Simulation summary

Ge substituting for Ti in HfZrTi2N4 (P4/mmm) (1 in 8) was studied in optB88-vdW (remark: doubtful: it includes the strain energy of another functional's geometry), where its substitution energy E_sub equals 5.1 eV. the CaPb4S5(100) surface (Immm, #71) (8.3 Å slab) was studied in WC (remark: doubtful: it includes the strain energy of another functional's geometry), where its surface energy σ equals 0.5 J/m². A Bi atom occupying a S lattice site in SSe3SnTa (P3m1, #156) (1 of 4 replaced) was studied in r²SCAN-L (remark: doubtful: it includes the strain energy of another functional's geometry), where its substitution energy E_sub equals 2.3 eV. A neutral Al vacancy (next to 4 P) in Al3As2B2P3 (R3m, #160) (70-atom supercell, elemental reference states) was studied in optB88-vdW (remark: doubtful: it includes the strain energy of another functional's geometry), where its formation enthalpy equals 3.2 eV. Within PBEsol, AuLa4PbPt2 (Pmm2, #25) is found to have an atomic volume of 27 Å^3/atom. Zr substituting for Ti in TiCu2Al4 (R3m) (1 in 4) was studied in HISS, where its DOS near EF (about ±0.4 eV) equals 0.360 states/eV per atom. Within LDA, a neutral Au vacancy in LaAuGa5 (P4/mmm) (28-atom cell, from the pure elements) (remark: doubtful: it includes the strain energy of another functional's geometry) is found to have a formation enthalpy of 1.9 eV. Within HSE06, Mn substituting for Cu in Ru3CuAl6 (C2) (1 in 4) is found to have a DOS near EF (about ±0.4 eV) of 0.236 states/eV per atom. Within r2SCAN, a Ge atom occupying a Si lattice site in Mn2SiW (P4/mmm, #123) (1 of 8 replaced) (remark: doubtful: the moment doesn't fit the electron count, so bands are partly filled on this k-mesh) is found to have a total spin moment ms of the cell of 0.653 Bohr magnetons and a maximum site-projected spin moment of 0.054 Bohr magnetons. AgLaSe3Sr (P21/m, #11) was studied in PBEsol, where its lowest optical phonon frequency at Γ (imaginary shown as negative) equals 28.63 cm-1. the Cl3Rb(100) surface (P-1, #2) (11.0 Å slab) was studied in PBEsol, where its EA equals 4.5 eV. Within PET-MAD-S 1.6 (machine-learned potential), AgAuInPd (I-4m2, #119) is found to have a VRH shear modulus G of 25.41 GPa, an isotropic Young's modulus in the Voigt–Reuss–Hill (VRH) scheme of 70.68 GPa, a single-crystal elastic constant C11 of 134.0 GPa, a single-crystal elastic constant C12 of 81.24 GPa, a single-crystal elastic constant C13 of 106.1 GPa and a single-crystal elastic constant C33 of 123.7 GPa. Within r2SCAN, a neutral Li interstitial in Cd6HgSe7 (R3m) (42-atom cell) is found to have a theoretical largest Eg near the Fermi energy of 0.567 eV and a theoretical E_gap (HOMO-LUMO) of 0.000 eV. NiTa2Se6 (C2/m) was studied in r²SCAN+D3(BJ), where its DOS near EF (about ±0.2 eV) equals 0.167 states/eV per atom. The (110) surface of rutile TiO2 (P42/mnm) (9.8 Å film) was studied in PBEsol, where its ionization potential (IP) equals 7.4 eV. Experiment gives the (110) surface of TiO2 (P42/mnm) an ionisation energy of 8 eV ((110) face). Within r²SCAN+SOC, MoTaV (P4/nmm, #129) is found to have an E_form of -0.1 eV/atom. Within HSE06, a neutral Co-on-Al antisite (11-fold site) in NbCoAl5 (P4/mmm) (28-atom cell) is found to have a DOS near EF (about ±0.4 eV) of 0.280 states/eV per atom. Within HSE06, the (11-20) surface of Mg2Zn3STe4 (R3m) (6.4 Å film) is found to have a theoretical band gap Eg of 2.7 eV. Al6Fe5Ni (Cmmm, #65) was studied in PBEsol, where its atomic volume equals 11 Å^3/atom. The (110) surface of Ti4Ru5Ga (P4/mmm) (6.5 Å film) was studied in HSE06, where its DOS near EF (about ±0.2 eV) equals 0.493 states/eV per atom. the Ag3GaMgZn(100) surface (P21/m, #11) (22.2 Å slab) was studied in r²SCAN-L (remark: doubtful: it includes the strain energy of another functional's geometry), where its surface energy σ equals 0.9 J/m². Within HSE12s, ordered In0.6Al0.4P0.2Sb0.8 (R3m, #160) is found to have a theoretical minimum direct energy gap of 0.243 eV. Al2Co3Mo3 (R32, #155) was studied in LDA, where its DOS near EF (about ±0.4 eV) equals 0.905 states/eV per atom. Within LAK, a B atom occupying a C lattice site in CGe3Sn2 (P3m1, #156) (1 of 4 replaced) is found to have a DOS near EF (about ±0.4 eV) of 0.107 states/eV per atom. ordered RbAl0.25In0.75BiH (P3m1, #156) was studied in PBEsol+D3(BJ) (remark: doubtful: it includes the strain energy of another functional's geometry), where its ΔE_mix vs. P3m1 RbInBiH and P3m1 RbAlBiH equals -0.504 meV per atom. The (001) face of lead sesquioxide (Pb2O3) (P21/c, #14) (14.4 Å slab) was studied in r2SCAN, where its average nearest-neighbor distance ⟨dNN⟩ equals 2.149 Å, its height difference between the highest and lowest nuclei in the film equals 13.48 Å and its minimum interatomic distance equals 2.013 Å. the CKNO(11-20) surface (R3m, #160) (8.3 Å slab) was studied in PET-OMAD-S (machine-learned potential), where its surface energy σ equals 0.2 J/m². Within PBEsol, the Au2Ge2Sr3(001) surface (C2/m, #12) (21.7 Å slab) is found to have a WF of 3.0 eV. Within MACE-MPA-0 (machine-learned potential), BaGa5Rh2 (C2/m, #12) is found to have an atomic volume of 20 Å^3/atom. Within r²SCAN+SOC, Cl substituting for S (next to 3 W) in a sheet of TaW2SnS8 (1 in 32) (remark: doubtful: it includes the strain energy of another functional's geometry) is found to have a substitution energy E_sub of 0.2 eV. The (110) surface of Co3CuAl4 (P2/m) (6.9 Å film) was studied in PBEsol, where its DOS near EF (about ±0.2 eV) equals 0.741 states/eV per atom. Within SevenNet-0 (machine-learned potential), AgMg2Y (F-43m, #216) is found to have a lowest optical phonon frequency at Γ (imaginary shown as negative) of 84.81 cm-1.